Calculated properties

formula  symmetry  expt.  functional  calculated band gap [eV]
Ca1 Mg1 Sn2 Te4  P4mm, tetragonal  -  DFT-HSE06  0.33
eta-Zr₄Pd₂O  -  band gap = 0 eV (a metal, no gap)  DFT-PBEsol  0.00
Al1 As3 K1 Na5  C2/m, monoclinic  -  DFT-HSE06  1.30
Fe1 K1 O4 Pt1  Pmc2₁, orthorhombic  -  r²SCAN+U  1.59
Ag2HgSiTeS3  Cm  -  G0W0 with spin-orbit coupling  1.20
Bi1 O3 Sc1  Pnma, orthorhombic  -  DFT-HSE06  4.02
double perovskite La₂NiIrO₆  -  -  r²SCAN+U  0.13
As1 S6 Sb3  Pmc2₁, orthorhombic  -  DD-r²SCANH with spin-orbit coupling  1.42
Ge2 Li2 Te3  R3̄m, rhombohedral  -  DFT-HSE06  1.55
half-Heusler NbIrGe  F-43m  -  DFT-HSE06  1.29
Na1 Sn1 Te2  R3̄m, rhombohedral  -  r²SCAN+rVV10  0.00
BeScAlTiO6  Pna21  -  DFT-HSE06  5.29
Ir3 La5  P4/ncc, tetragonal  -  DFT-r2SCAN  0.00
Ac1 Bi2  Cmce, orthorhombic  -  r²SCAN+rVV10  0.00
ordered Sr₀.₅Ca₀.₅In₂SbAs  P3̄m1, trigonal  -  HSE06+D3  0.24
La1 Li3 O12 Ta2 Ti2  Pn3̄, cubic  -  DFT-HSE06  3.93
Cu1 P1 S2 Sc2  R3m, rhombohedral  -  DFT-HSE06  0.74
Ga2 O9 Pd3  C2/m, monoclinic  -  DFT-r2SCAN  1.67
Ni2 O8 Te3  C2/c, monoclinic  -  DFT-r2SCAN  2.56
Br1 N1 Ti1  P4/nmm, tetragonal  -  DFT-HSE06  1.56
CaHgTi2O6  Ama2  -  r²SCANh  3.36
PbSn2TeSe2  Pnma  -  r²SCAN+rVV10  0.66
Ca1 O2  P3₁21, trigonal  -  DFT-HSE06  5.42
C3 N6 Y2  C2/m, monoclinic  -  DFT-HSE06  3.56
Al1 Li1 O2  Pnma, orthorhombic  -  DFT-HSE06  8.28
Al1 Cs1 O2  C2/c, monoclinic  -  G0W0 with spin-orbit coupling  6.90
Sr3PbS4  Pm-3m  -  r²SCAN+rVV10  1.68
pseudowollastonite-type SrGeO₃  -  band gap = 5.2 eV (optical transmission)  DFT-HSE06  5.29
Ba5Co2N4  P4/ncc  -  DFT-HSE06  0.89
Cs2 Cu1 Nb1 Te4  Fddd, orthorhombic  -  DFT-HSE06  1.87
Ba6Ga2N6H3F  P-1  -  SCAN  1.88
Ba3MgCd5As6  I-4m2  -  HSE06+D3  0.37